Simulation summary

BaAg2GaSn (P4/nmm) was studied in r²SCAN, where its average volume per atom equals 25 Å³ per atom.
Within r²SCAN, Mg5Zr2Ta2 (Immm, orthorhombic) is found to have an average volume per atom of 21 Å³ per atom.
Within HSE06, Fe7InC2 (Fm-3m, cubic) is found to have an average volume per atom of 12 Å³ per atom.
Within GGA-PBEsol, Ba3Pd2PtMn3Ga3 (Cm) is found to have an average volume per atom of 24 Å³ per atom.
LaScP (I4/mmm) was studied in r²SCAN, where its average volume per atom equals 24 Å³ per atom.
Ti3Te4 (C2/m, monoclinic) was studied in GGA-PBEsol, where its average volume per atom equals 23 Å³ per atom.
ScIn3GaN5 (R3m) was studied in r2SCAN+rVV10, where its average volume per atom equals 14 Å³ per atom.
InTe-I was studied in LDA, where its average volume per atom equals 29 Å³ per atom. Experiment gives InTe (Fm-3m) a volume of 29.22 Å³/atom (diffraction).
Within GGA-PBEsol, RhPt5Pd4 (P4/mmm, tetragonal) is found to have an average volume per atom of 15 Å³ per atom.
CsKPH (P3m1, trigonal) was studied in r²SCAN, where its average volume per atom equals 32 Å³ per atom.
Within GGA-PBEsol, BaPtGe (P2_13, cubic) is found to have an average volume per atom of 26 Å³ per atom. Experiment gives it a volume of 25.59 Å³/atom (diffraction).
TaNb5W (Cm, monoclinic) was studied in PET-OMAD-S (machine-learned potential), where its average volume per atom equals 17 Å³ per atom.
Within HSE06, Ge2STe (P21/m) is found to have an average volume per atom of 25 Å³ per atom.
Within PET-OMat-S (machine-learned potential), Y2ZrN3 (P-3m1) is found to have an average volume per atom of 14 Å³ per atom.
Within MACE-MPA-0 (machine-learned potential), Sr3Fe2SnO9 (P-3m1) is found to have an average volume per atom of 13 Å³ per atom.
Within r²SCAN, CaCu2Al3 (P6/mmm, hexagonal) is found to have an average volume per atom of 17 Å³ per atom.
Within r²SCAN, Cu3AuIn5Sn3 (Cm, monoclinic) is found to have an average volume per atom of 22 Å³ per atom.
Within HSE06, C15 NbCo2 (Fd-3m) is found to have an average volume per atom of 12 Å³ per atom. When it is measured, the volume is 12.95 Å³/atom (diffraction).
Zr4Al (I4/m, tetragonal) was studied in GGA-PBEsol, where its average volume per atom equals 21 Å³ per atom.
Y5Bi4S (I4/m, tetragonal) was studied in PET-OMAD-S (machine-learned potential), where its average volume per atom equals 28 Å³ per atom.
Within HSE06, Hf3Nb3B4 (Amm2, orthorhombic) is found to have an average volume per atom of 14 Å³ per atom.
Ta5WCo4 (P4/mmm, tetragonal) was studied in EAM (force field), where its average volume per atom equals 15 Å³ per atom.
Sr3Zn6Al3Si2Ge (C2, monoclinic) was studied in SevenNet-l3i5 (machine-learned potential), where its average volume per atom equals 20 Å³ per atom.
Within LDA, ordered PbTe0.5S0.5 (Pmmm, orthorhombic) is found to have an average volume per atom of 28 Å³ per atom.